Simulation summary

Zn11In3 (space group Immm, no. 71)
functional: DFT-r2SCAN
E_f: 0.09 eV atom⁻¹

PbAlF5 (space group I4/m)
functional: DFT-r2SCAN
E_f: -3.32 eV atom⁻¹

Li5La5Si4N12 (space group P-4b2, no. 117)
functional: DFT-r2SCAN
E_f: -1.39 eV atom⁻¹

BaInCr2O8 (space group P-3, no. 147)
functional: r²SCAN+U
E_f: -2.09 eV atom⁻¹

C13H9ClN4OS (space group P-1, no. 2)
functional: r²SCAN+rVV10
E_f: 0.00 eV atom⁻¹

Zr4RhN2 (space group Cmcm)
functional: DFT-r2SCAN
E_f: -1.40 eV atom⁻¹

La5PSe4 (space group I4/mmm, no. 139)
functional: r²SCAN+rVV10
E_f: -2.21 eV atom⁻¹

Cs2KScBr6 (space group Fm-3m, no. 225)
functional: r²SCAN+rVV10
E_f: -2.04 eV atom⁻¹

Ca3PtSn3Bi2 (space group P-62m, no. 189)
functional: r²SCAN+rVV10
E_f: -0.70 eV atom⁻¹

CsNpSF2 (space group Cmcm, no. 63)
functional: DFT-r2SCAN
E_f: -3.00 eV atom⁻¹

SrPdZn11 (space group C2/m, no. 12)
functional: DFT-r2SCAN
E_f: -0.22 eV atom⁻¹

Cs3Pu2Br9 (space group P-3m1, no. 164)
functional: r²SCAN+U
E_f: -2.04 eV atom⁻¹

ScMnPd6 (space group P4/mmm)
functional: DFT-r2SCAN
E_f: -0.61 eV atom⁻¹

CaMg10Ag2 (space group Fmmm)
functional: DFT-r2SCAN
E_f: -0.09 eV atom⁻¹

BaMgAgAu (space group R3m, no. 160)
functional: DFT-r2SCAN
E_f: -0.49 eV atom⁻¹

Hf2Au3 (space group I4/mmm)
functional: DFT-r2SCAN
E_f: -0.54 eV atom⁻¹

Ca2ScGaSe5 (space group Cmc21, no. 36)
functional: DFT-r2SCAN
E_f: -1.74 eV atom⁻¹

HgSO4 (space group Pmn21, no. 31)
functional: DFT-r2SCAN
E_f: -1.14 eV atom⁻¹
observed: formation enthalpy -707.4 kJ/mol (powder, standard thermochemical table)

RaCo2N2 (space group I4/mcm)
functional: DFT-r2SCAN
E_f: -0.30 eV atom⁻¹

AgCu2Cl6 (space group P-1, no. 2)
functional: r²SCAN+U+rVV10
E_f: -0.65 eV atom⁻¹

C15H10N2OS (space group P-1, no. 2)
functional: r²SCAN+rVV10
E_f: 0.02 eV atom⁻¹

RbBe2AlF8 (space group R-3m, no. 166)
functional: DFT-r2SCAN
E_f: -3.56 eV atom⁻¹

Mn2CoRhAs2 (space group Pm)
functional: DFT-r2SCAN
E_f: -0.40 eV atom⁻¹

Cs2PtF6 (space group Fm-3m)
functional: DFT-r2SCAN
E_f: -2.40 eV atom⁻¹